Crystal  Symmetry  Case  Method  Remark  Result  experimental value
TiTaN2  No. 164  (10-10) surface, 7.6 Å film  PET-OMat-S (machine-learned potential)  -  surface energy 1.57 J/m2  -
CaO  -  (001) thin film, about 14 Å thick, with Sr for the outermost Ca  DFT-HSE06  -  computed smallest direct gap 2.821 eV  -
C  Fmmm  -  rev-vdW-DF2  without LO-TO splitting  highest zone-center phonon 1562 cm-1  C (Fmmm): highest zone-centre phonon 1584 cm⁻¹ (nanostructure, Raman)
rhombohedral Sb  R-3m  (11-20) surface, 4.4 Å film  PBEsol+D3(BJ)  -  work function 4.20 eV  Sb (rhombohedral, R-3m): work function 4.6 eV
ordered MoS1.25Se0.75  No. 156  neutral selenium on the sulfur site (site 4 of 5), 36-atom cell  PBE+D3(BJ)  -  mean outward shift of the defect site's first shell of neighbours 0.040 Å; largest shift of a host atom 0.046 Å  -
HfZr7C3N5  No. 8  -  PET-OMat-S (machine-learned potential)  -  bulk modulus 234 GPa  -
Pb3S2Se  Imm2  (100) surface, 4.3 Å film  DFT-PBE  -  ionization potential 4.95 eV  -
AuSbS2  No. 99  atomically thin sheet, 1 layer  DFT (LDA)  doubtful  work function 5.16 eV  -
SnSi2Ge3  No. 31  boron substitutional on silicon (site 1 of 2), 1 in 8  rev-vdW-DF2  doubtful  substitution energy 0.76 eV  -
CsOs2O6  No. 141  nitrogen substitutional on oxygen, 1 in 24  DFT-r2SCAN  -  lattice constant a 7.177 Å; lattice constant c 10.15 Å; mean distance from the doped site to its 2 nearest neighbours 1.779 Å; change in volume per atom -0.044 %  -
AuCu3-type ScIn3  -  -  revPBE  doubtful: it includes the strain energy of another functional's geometry  formation energy -0.27 eV/atom  -
cubic BaZrO3  Pm-3m  N substituting for O, 4.76% N  DFT-PBEsol  -  lattice constant a 4.193 Å; mean distance from the doped site to its 2 nearest neighbours 2.155 Å; change in volume per atom 0.570 %  -